r2SCAN+D3 run on magnesite (MgCO₃) finished: C33 = 164 GPa, C44 = 61.7 GPa, C66 = 98.9 GPa; vs experimental value: C33 157 GPa (Brillouin scattering), C44 54.8 GPa (magnesite, 298 K), C66 93 GPa (Brillouin scattering)